Zn2(AsO4)(OH) (P-1): calculated and measured properties

Density
- calculated, PBEsol: 4.591 g/cm³
- calculated, r2SCAN+rVV10: 4.68 g/cm³
- calculated, r2SCAN: 4.59 g/cm³
- calculated, PBE: 4.34 g/cm³
- lab: 4.55 g/cm³ (paradamite, measured specific gravity)
- lab: 4.67 g/cm³ (paradamite, X-ray density from cell)

Volume
- calculated, r2SCAN+rVV10: 11.29 Å³/atom
- calculated, PBE: 11.83 Å³/atom
- calculated, r2SCAN: 11.53 Å³/atom
- calculated, LDA: 11 Å³/atom
- calculated, MACE-MPA-0 (machine-learned potential): 12.26 Å³/atom
- calculated, PBEsol: 11.52 Å³/atom
- lab: 11.64 Å³/atom (diffraction)